DFT results

crystal  space group  system  functional  remark  result  experimental value
thallium cobalt trichloride (TlCoCl₃)  P6₃/mmc  -  PBEsol+DMFT  -  largest lasting moment of a d shell in the paramagnet 2.839 μB; largest instantaneous moment of a d shell 2.869 μB  -
Ga₃BP₄  P4̄m2  +2.25% biaxial strain in (001), no Poisson relaxation  GW (G0W0 from HSE06)  -  theoretical band gap 1.70 eV  -
Pb2Sb2O4BrCl  Amm2  +1.6% uniaxial strain along [001]  r²SCAN  -  longest distance from Cl to its first shell of neighbours 3.812 Å; mean transverse strain -0.294 %  -
LiLa₂AuO₂S₂  P4̄m2  -  GGA-PBEsol  without LO-TO splitting  highest zone-center phonon frequency 460 cm⁻¹  -
VMoSi  Ima2  -  PET-MAD-S 1.6 (machine-learned potential)  -  lowest optical phonon at the zone centre (negative if imaginary) 153.3 cm⁻¹  -
In₃SnPb₂Sb₃  R3  -  r²SCAN  -  density 7.540 g/cm³; mean distance to the nearest neighbour 3.031 Å; lattice constant a 7.591 Å; lattice constant c 16.46 Å; mean distance from Sn to its 6 nearest neighbours 3.107 Å; mean distance from Pb to its 6 nearest neighbours 3.205 Å  -
RhPdO2  R-3m  -2% uniaxial strain along [11-20]  HSE  without LO-TO splitting  highest zone-center phonon frequency 711 cm⁻¹  unstrained RhPdO2 (delafossite, R-3m): highest zone-centre phonon 664 cm⁻¹ (A1g, highest of Raman-active modes only, Raman scattering)
Cu₂Al₂TeSeS₂  P1  -  HISS  -  theoretical band gap 2.88 eV  -
MoSi2-type Ti₂Pd  I4/mmm  -2.25% strain applied along the [100] axis  rev-vdW-DF2  without LO-TO splitting  highest zone-center phonon frequency 312 cm⁻¹  -
RbMgH₂F  P4/mmm  -  r2SCAN+D4  -  static dielectric constant 7.9  -
CrSi2-type tantalum digermanide  -  under an applied pressure of 15 GPa  r2SCAN+SOC  -  volume 14.8 Å³ per atom  TaGe2 (P6222) at ambient pressure: volume 15.79 Å³/atom (diffraction)
Rh₂ZnAl  Fm3̄m  under uniaxial strain of +2% in the [001] direction, other dimensions fixed  r²SCAN  -  mean distance to the nearest neighbour 2.596 Å; shortest distance from Al to its first shell of neighbours 2.596 Å; longest distance from Al to its first shell of neighbours 2.596 Å  -
Y4AsBiSb2  Cmmm  -  HSE  -  lowest optical phonon at the zone centre (negative if imaginary) 64.08 cm⁻¹  -
Zn2SiO4  I-42d  at 9 GPa  r²SCAN  -  lowest optical phonon at the zone centre (negative if imaginary) 83.21 cm⁻¹; mean electronic relative permittivity 3.213; long-wavelength refractive index (mean over directions) 1.793; birefringence (extraordinary less ordinary index) -0.020  Zn2SiO4 (rhombohedral, R-3) at ambient pressure: size of the birefringence 0.02; Zn2SiO4 (willemite, R-3) at ambient pressure: refractive index 1.691 (at 589 nm)
silver aluminium sulfide (AgAlS₂)  P3m1  +1% equibiaxial strain in (101̄0)  HSE  -  lowest optical phonon at the zone centre (negative if imaginary) 23.83 cm⁻¹  -
SrNi₂In₃  P6/mmm  -  MS0  -  formation energy -0.24 eV per atom  -